Calculated properties

In4Al2PSb5 (P3m1, no. 156), Se substitutional on Sb (site 1 of 5), site fraction 1/15; GGA-PBEsol; unit-cell edge length a: 4.431 Å; c lattice constant: 21.88 Å; mean distance between the dopant and its 4 nearest neighbours: 2.701 Å; per-atom volume change ΔV/V_0: -0.475 %
half-Heusler TiPtSn, neutral Ti monovacancy, 24 atoms per supercell; GGA-PBEsol; mean outward NN displacement Δr around the defect: 0.066 Å; displacement d_max of the most displaced host atom: 0.066 Å
GdFeO3-type YTiO3(001), slab thickness = 10.4 Å; LDA; surface energy per unit area: 1.5 J m-2
TiSiC2 (R3m), (11-20) surface, 6.3 Å film; GGA-PBEsol; surface energy per unit area: 2.1 J m-2
LiCd3 (Pm-3m, no. 221); GGA-PBE; θ_D from elastic constants: 167.3 K
In2Ga3AlAs3P3 (P1, no. 1); GFN1-xTB (tight binding); transverse sound velocity v_t of the polycrystalline aggregate: 2.513 km s⁻¹; θ_D from elastic constants: 292.1 K
anti-NiAs-type niobium mononitride(10-10), slab thickness = 10.3 Å; optB88-vdW; D(E) averaged from about 0.2 eV below to about 0.2 eV above E_F: 0.493 states/eV per atom
CoTe (cobalt(II) telluride) (P63/mmc, no. 194), (10-10) surface plane, slab thickness = 10.0 Å; PET-OMat-S (machine-learned potential); surface energy per unit area: 0.5 J m-2
Sc3InN4 (C2/m, no. 12), Sn substitutional on In, site fraction 1/6; PET-OMAD-S (machine-learned potential); substitution energy E_sub: 0.0 eV
B1 yttrium monosulfide; GGA-PBE; D(E) averaged from about 0.4 eV below to about 0.4 eV above E_F: 0.473 states/eV per atom
NaZnSb (sodium zinc antimonide) (P4/nmm, no. 129); r²SCAN+D3(BJ) (remark: doubtful: it includes the strain energy of another functional's geometry); formation energy from the elements: -0.4 eV/atom
InBP2 (R3m), neutral B-on-P antisite (4-fold site), 28-atom cell, from the pure elements; GGA-PBEsol; formation energy: 0.9 eV
MoTe2 (molybdenum ditelluride) (P21/m, no. 11); PET-MAD-S 1.6 (machine-learned potential) (remark: doubtful: it includes the strain energy of another functional's geometry); formation energy from the elements: -0.3 eV/atom; vs measured: formation enthalpy = -84 kJ/mol (powder, 298.15 K, quoted from O'Hare and Hope)
Cu2OSe (P-4m2, no. 115); MACE-MPA-0 (machine-learned potential); formation energy from the elements: -0.3 eV/atom
Y2AlSi2 (Immm), (100) surface, 8.1 Å film; PET-MAD-S 1.6 (machine-learned potential); surface energy per unit area: 1.4 J m-2
NaCl-type yttrium antimonide(001), slab thickness = 6.1 Å; GGA-PBE (remark: doubtful: it includes the strain energy of another functional's geometry); surface energy per unit area: 0.5 J m-2
WZ indium(III) phosphide; PET-MAD-S 1.6 (machine-learned potential); mean atomic volume: 26 Å³/atom; vs measured: InP (F-43m): volume = 25.03 Å³/atom (diffraction)
TaNbO5 (Pmc21), neutral Ta vacancy, 28-atom cell; GGA-PBEsol (remark: doubtful); largest local magnetic moment (spin contribution): 1.119 μB
ScAl3O6 (Cm, no. 8), neutral O monovacancy (next to 2 Al and 1 Sc), 30 atoms per supercell; HSE (remark: doubtful); computed widest band gap in the vicinity of the Fermi level: 2.810 eV
TiVSi2 (Immm), (100) surface, 6.8 Å film; GGA-PBEsol; work function: 4.1 eV
GeC7 (P-43m, no. 215); r²SCAN; incompressibility: 333 GPa
ferroelectric LiNbO3 (R3c), (11-20) surface, 7.7 Å film; GGA-PBEsol; CBM depth below vacuum: 4.5 eV; vs measured: LiNbO3 (R3c): electron affinity = 1.5 eV
In3AsSb2(11-20) (P3m1, no. 156), slab thickness = 6.8 Å; GGA-PBE (remark: doubtful: it includes the strain energy of another functional's geometry); surface energy per unit area: 0.4 J m-2
TaNbC2 (P-6m2), neutral Nb-on-Ta antisite, 36-atom cell; GGA-PBE; mean outward NN displacement Δr around the defect: 0.008 Å; displacement d_max of the most displaced host atom: 0.008 Å
AlIn3P2O10 (P1, no. 1); r²SCAN; formation energy from the elements: -2.3 eV/atom
Ba2NbSnO6 (P4/mmm, no. 123), neutral O monovacancy (next to 1 Nb and 1 Sn), 30-atom cell, chemical potentials of the pure elements; GGA-PBEsol; formation energy: 4.7 eV
InGaNAs (R3m, no. 160), neutral Ga on the In site, 28-atom cell, chemical potentials of the pure elements; RPBE (remark: doubtful: it includes the strain energy of another functional's geometry); formation energy: -0.2 eV
BaSrRh4Ge4 (C2/m, no. 12); GGA-PBEsol; minimum interatomic distance: 2.423 Å
MnFeP2S6 (C2, no. 5), free-standing 2D crystal, 1-layer slab; rev-vdW-DF2; cleavage energy E_cl: 0.3 J m-2
L12 Pt3Mn(111), slab thickness = 4.5 Å; RPBE (remark: doubtful: it includes the strain energy of another functional's geometry); surface energy per unit area: 1.4 J m-2
MnAs (manganese arsenide) (Pnma, no. 62), (001) surface plane, slab thickness = 6.0 Å; GGA-PBEsol; net magnetic moment μ: 1.2 Bohr magnetons per atom
CoNiSi2(010) (Pmc21, no. 26), slab thickness = 5.7 Å; SevenNet-l3i5 (machine-learned potential); surface energy per unit area: 2.5 J m-2